Computed values

- AuCu$_2$AsTe$_4$ [#121]: DFT (PBEsol) (remark: without LO-TO splitting) highest phonon wavenumber at q = 0 (without LO–TO splitting) 192 1/cm
- Ti$_4$PtLi [#123], -1.6% (110) biaxial strain: DFT (PBEsol) cell volume per atom 16.0 A^3/atom
- CaSiTeO$_6$ [#188]: r²SCAN+D3(BJ)-ATM calculated band gap 4.23 eV
- Sc$_2$GaN$_3$ [#156], in the In$_2$GaN$_3$ lattice: DFT (PBEsol) calculated band gap 2.10 eV
- B$_2$NP [#31], uniaxial ε_[010] = -2.25%, ε$_⊥$ = 0: DFT (PBEsol) E$_{strained}$ − E$_{unstrained}$ 8.535 meV per atom, axial stress under uniaxial loading (tensile positive) -14.19 GPa
- Lu$_3$SnC [#221]: DFT (PBEsol) EPC constant λ 0.239, electron mean free path at 300 K 8.318 nm
- In$_2$Ga$_3$N$_4$Sb [#160]: DFT (PBEsol) lowest zone-centre optic mode frequency (negative when imaginary) 26.83 1/cm
- Ge$_2$C [#119]: PET-OMAD-S (machine-learned potential) cell volume per atom 15.0 A^3/atom
- Ni$_5$Ge [#65]: r2SCAN meta-GGA cell volume per atom 10.9 A^3/atom
- Fr$_5$CuO$_2$S [#123]: r2SCAN meta-GGA D$_{calc}$ 6.034 g/cm³, mean nearest-neighbor separation 2.708 Å, a 5.990 Å, c-axis length 9.529 Å, mean distance between the sulfur site and the 12 closest atoms 4.013 Å
- AlB$_4$N$_4$P [#160]: DFT-LDA electronic DOS in a window of about ±0.2 eV centered on the Fermi energy 0.028 states/eV per atom
- Ti$_6$Si$_2$P [#189], in the Ti$_6$Ga$_2$P lattice: DFT-LDA electronic DOS in a window of about ±0.2 eV centered on the Fermi energy 0.551 states/eV per atom
- Hf$_2$WAl$_3$ [#166]: SG4 compression modulus 153 GPa
- layered LiNbO$_2$, uniaxially strained by +2% along [11$\bar{2}$0]: optPBE-vdW calculated E$_g$^dir 1.429 eV
- TaZrCrRu [#99]: HSE06 hybrid DFT lowest zone-centre optic mode frequency (negative when imaginary) 123.1 1/cm
- RbSrBi [#129]: r2SCAN meta-GGA (remark: doubtful) hole effective mass (harmonic mean over directions) 1.006 m0
- PbBiVO5 [P-1], -1.5% uniaxial strain along [001]: r2SCAN meta-GGA b lattice parameter 7.116 Å, c-axis length 7.075 Å, D$_{calc}$ 7.029 g/cm³, mean nearest-neighbor separation 1.895 Å, shortest O–neighbor distance in the first coordination shell 1.698 Å, largest O–ligand distance in the first coordination shell 2.243 Å; vs experiment: PbBiVO5 (P-1): a = 5.609, b = 7.111, c = 7.298 Å (298 K, X-ray and neutron diffraction, on the paper's own axes)
- Cs$_2$CoS$_2$F [#164], uniaxially strained by +1.5% along [0001]: r2SCAN meta-GGA (remark: without LO-TO splitting) highest phonon wavenumber at q = 0 (without LO–TO splitting) 333 1/cm
- W$_2$GaC [#194], external pressure of 1.5 GPa: HSE06 hybrid DFT lowest zone-centre optic mode frequency (negative when imaginary) 60.98 1/cm
- Fe$_2$O$_3$ [#167]: vdW-DF2 net magnetization 0.40 μ_B/atom; vs experiment: saturation moment per atom = 0.002 μB (α (hematite), in a saturating field, along perpendicular to [111], weak ferromagnetic moment of canted antiferromagnet)
- Mg$_2$CdZn$_2$Se$_5$ [#119]: OFR2 hole effective mass (harmonic mean over directions) 0.414 m0
- HfO2 [Pa-3]: r2SCAN meta-GGA (remark: without LO-TO splitting) highest phonon wavenumber at q = 0 (without LO–TO splitting) 698 1/cm; vs experiment: HfO2 (P21/c): highest zone-centre phonon = 773 cm⁻¹ (Raman scattering)
- Hg8S6SeTe [R3m]: PET-OMat-S (machine-learned potential) Hill shear modulus 14.94 GPa, Young's modulus (Voigt–Reuss–Hill average) 40.34 GPa, elastic stiffness constant C$_{11}$ 68.00 GPa, elastic stiffness constant C$_{12}$ 33.19 GPa, elastic stiffness constant C$_{13}$ 30.84 GPa, elastic stiffness constant C$_{33}$ 77.82 GPa
- HfRh4Zn2Si [P4/mmm]: PBEsol+DMFT calculated band gap 0.00 eV
- TiMo$_2$Al$_9$ [#69]: HSE06 hybrid DFT electronic DOS in a window of about ±0.4 eV centered on the Fermi energy 0.257 states/eV per atom, Hill shear modulus 104.8 GPa, Young's modulus (Voigt–Reuss–Hill average) 251.4 GPa, ν$_H$ 0.200, longitudinal sound speed in the polycrystalline material 7.921 km s⁻¹, v$_t$ (polycrystal) 4.852 km s⁻¹
- PbBrI [#166], external pressure of 1 GPa: rVV10 (remark: without LO-TO splitting) highest phonon wavenumber at q = 0 (without LO–TO splitting) 138 1/cm
- MgPb$_2$SnTeS$_3$ [#6]: r²SCAN+rVV10 (remark: doubtful: the gap is so narrow that the bands may be inverted) hole effective mass (harmonic mean over directions) 0.155 m0
- ordered Mg$_{0.5}$Hg$_{0.5}$S [#115], uniaxially strained by -2% along [100]: r2SCAN meta-GGA lowest zone-centre optic mode frequency (negative when imaginary) 48.77 1/cm
- PdCu$_7$ [#225]: DFT (PBEsol) electrical resistivity at 300 K 2.4 μΩ-cm
- LiYPtPb [#216]: DFT-LDA cell volume per atom 18.6 A^3/atom
- ScPd$_5$Sb [#123]: mBEEF cell volume per atom 16.9 A^3/atom
- SrPdCl$_6$ [#148]: CAM-B3LYP calculated band gap 5.44 eV